- TlRh<sub>2</sub>SbO<sub>6</sub> (#12): r2SCAN+rVV10 atomic volume 15.9 Å^3/atom
- Pd<sub>2</sub>ZrGa (#225): DFT-r2SCAN atomic volume 16.5 Å^3/atom
- MnI<sub>2</sub>Cl<sub>4</sub> (#82): r2SCAN+U atomic volume 57.3 Å^3/atom
- Li<sub>2</sub>Fe<sub>2</sub>TeSe<sub>3</sub> (#5): DFT-r2SCAN atomic volume 24.5 Å^3/atom
- KYTe<sub>2</sub> (#166): r2SCAN+rVV10 atomic volume 35.0 Å^3/atom
- ordered ZrSe<sub>1.5</sub>S<sub>0.5</sub> (#164): r2SCAN+rVV10 atomic volume 25.0 Å^3/atom
- Rb<sub>2</sub>SnO<sub>3</sub> (#36): DFT-PBE atomic volume 20.1 Å^3/atom
- CoFe2TcO6 (R3): r2SCAN+U atomic volume 10.4 Å^3/atom
- SrP<sub>2</sub>O<sub>6</sub> (#5): DFT-r2SCAN atomic volume 14.3 Å^3/atom [observed: SrP2O6 (P21/c): volume 13.76 Å³/atom (diffraction)]
- Au2In3Sb (I-42d): DFT-r2SCAN atomic volume 25.4 Å^3/atom
- CsPF<sub>6</sub> (#148): DFT-r2SCAN atomic volume 16.1 Å^3/atom
- Na3SnIrO5 (C2/m): DFT-r2SCAN atomic volume 11.6 Å^3/atom